DFT results

* In2GaAs3 (11-20) surface [P3m1], 6.3 Å slab: HSEsol theoretical smallest direct gap 1.288 eV
* cubic BaSnO3 [Pm-3m]: MACE-MPA-0+D3(BJ) (machine-learned potential) mean atomic volume 14.4 Å³ per atom; vs experiment: volume = 13.87 Å³/atom (diffraction)
* TaNbN [P31m], neutral Nb-on-Ta antisite, 27-atom cell: PBEsol electronic density of states near the Fermi level (within about 0.4 eV) 0.405 states/eV per atom
* NbReS4, Ta-for-Nb substitution in a sheet, 25% Ta-doped: SCAN conduction band minimum below the vacuum level 4.50 eV
* W4Ni3 [Fmm2], Mn-for-W substitution (site 4 of 4), 12.5% Mn-doped: PBE lattice parameter along the a axis 3.449 Å, unit-cell edge length b 4.026 Å, c-axis length 27.52 Å, average distance from the impurity site to the 12 nearest atoms 2.716 Å, ΔV/V (per-atom volumes) -2.338 %
* Co2Al5 (100) surface [C2/m], 11.1 Å slab: LDA average distance from each atom to its closest neighbor 2.412 Å, film thickness measured between the outermost atomic centers 10.23 Å, shortest interatomic distance 2.391 Å
* Cs2PdCl6 [Fm-3m]: PBEsol (remark: doubtful) hole effective mass (harmonic mean over directions) 1.911 m_0
* LaRu2P2 [I4/mmm], Te substituting for P, 1 in 10: PBE (remark: doubtful: it includes the strain energy of another functional's geometry) ΔE_sub 1.93 eV
* W3MoS6Se2 [Cm], nanosheet, 1-layer slab: PBE+D3(BJ) E_f -0.78 eV per atom
* TlInS2-III (11-20) surface [P63/mmc], 5.7 Å slab: PET-OMAD-S (machine-learned potential) specific surface energy 0.46 J/m^2
* FeAlF5 (100) surface [Immm], 7.2 Å slab: PBEsol conduction band minimum below the vacuum level 4.39 eV
* La2HgPbSi2 (010) surface [Imm2], 6.8 Å slab: LDA WF 3.39 eV